First-principles data

At the SevenNet-l3i5 (machine-learned potential) level, orthorhombic Ni2Co2V4SiGe3 [Fmm2] shows an average volume per atom of 14.1 Å³ per atom.
As measured, CuI (F-43m) has a volume of 27.74 Å³/atom (diffraction). At the GFN1-xTB (tight binding) level, marshite (CuI) shows an average volume per atom of 29.7 Å³ per atom.
At the DFT (PBE) level, wurtzite SiGe [P63mc] shows an average volume per atom of 22.1 Å³ per atom.
At the PET-OMat-S+D3(BJ) (machine-learned potential) level, BiSbTe2Se [R3m] shows an average volume per atom of 31.1 Å³ per atom.
Measurements on PbCsI2Br (P21/m) find a volume of 48.16 Å³/atom (295 K, diffraction). According to DFT (PBE), PbCsI2Br perovskite [P4/mmm] has an average volume per atom of 49.5 Å³ per atom.
According to PET-OMAD-S (machine-learned potential), monoclinic In2BrCl [Pm] has an average volume per atom of 29.2 Å³ per atom.
According to DFT (PBEsol), Mg3CdF8 [P2/m] has an average volume per atom of 12.0 Å³ per atom.
According to MACE-MPA-0+D3(BJ) (machine-learned potential), rhombohedral GaBiO3 [R32] has an average volume per atom of 13.1 Å³ per atom.
At the PET-OMAD-S (machine-learned potential) level, trigonal Si2GeSn [P3m1] shows an average volume per atom of 24.0 Å³ per atom.
At the PET-OMat-S (machine-learned potential) level, orthorhombic Pb5S4Se [Immm] shows an average volume per atom of 27.7 Å³ per atom.
Measurements on TaS2 (P63/mmc) find a volume of 19.18 Å³/atom (diffraction). At the PBE+D3(BJ) level, 2H-TaS2 [P63/mmc] shows an average volume per atom of 18.9 Å³ per atom.
In experiments on SrSi2 (P4132), the volume is 23.26 Å³/atom (diffraction). According to DFT (PBEsol), SrSi2 [P4132] has an average volume per atom of 22.7 Å³ per atom.
According to MACE-MPA-0 (machine-learned potential), tetragonal Ta2HfC3 [I4/mmm] has an average volume per atom of 11.6 Å³ per atom.
According to DFT (PBE), tetragonal ZrHfGeSiO8 [I-4] has an average volume per atom of 10.4 Å³ per atom.
According to MACE-MPA-0 (machine-learned potential), InGaAlSb3 [P3m1] has an average volume per atom of 31.8 Å³ per atom.
At the SevenNet-0+D3(BJ) (machine-learned potential) level, tetragonal Ca4AsSbO [I4mm] shows an average volume per atom of 23.5 Å³ per atom.
At the MACE-MPA-0 (machine-learned potential) level, 2H-AlP shows an average volume per atom of 20.8 Å³ per atom.
Experimentally, FeAl (Pm-3m) has a volume of 12.32 Å³/atom (diffraction). At the MEAM (force field) level, cubic FeAl [Pm-3m] shows an average volume per atom of 12.4 Å³ per atom.
In experiments on HAlO2 (Pnma), the volume is 7.38 Å³/atom (diffraction). According to SevenNet-0 (machine-learned potential), α-HAlO2 has an average volume per atom of 7.5 Å³ per atom.
Experiment gives NaTaO3 (Pm-3m) a volume of 12.15 Å³/atom (diffraction). At the DFT (LDA) level, cubic NaTaO3 [Pm-3m] shows an average volume per atom of 12.0 Å³ per atom.
At the rev-vdW-DF2 level, Hf2SnS6 [C2/m] shows an average volume per atom of 22.5 Å³ per atom.
According to PBE+D3(BJ), Ga2TeSe [P-6m2] has an average volume per atom of 27.2 Å³ per atom.
In the lab, ScH2 (Fm-3m) shows a volume of 9.12 Å³/atom (diffraction). At the DFT (r2SCAN) level, fcc ScH2 shows an average volume per atom of 9.1 Å³ per atom.
According to DFT (PBEsol), monoclinic InCsTe3 [P2_1/c] has an average volume per atom of 40.2 Å³ per atom.
According to DFT (PBEsol), SnHf2SiO8 [Imm2] has an average volume per atom of 11.2 Å³ per atom.
In experiments on CdGeP2 (I-42d), the volume is 22.15 Å³/atom (diffraction). According to DFT (PBEsol), chalcopyrite CdGeP2 [I-42d] has an average volume per atom of 22.2 Å³ per atom.
According to SCAN, cubic Zn2CuNaH6 [Fm-3m] has an average volume per atom of 8.9 Å³ per atom.
At the PET-OMat-S+D3(BJ) (machine-learned potential) level, monoclinic Al4In8P10SbAs [Cm] shows an average volume per atom of 24.5 Å³ per atom.
At the PBE+D3(BJ) level, monoclinic SnTiSe4 [P2/m] shows an average volume per atom of 23.3 Å³ per atom.
According to PET-MAD-S 1.6 (machine-learned potential), monoclinic GeTi2O6 [C2] has an average volume per atom of 16.7 Å³ per atom.
At the PET-OMat-S (machine-learned potential) level, PbCdHgSn2S5 [I4mm] (remark: doubtful: the cells may differ in a second way, such as a distortion that only some of them made, so their differences needn't come from the stated change) shows an average volume per atom of 24.2 Å³ per atom.
In the lab, GaAs (F-43m) shows a volume of 22.59 Å³/atom (diffraction). According to SCAN, zincblende GaAs has an average volume per atom of 22.8 Å³ per atom.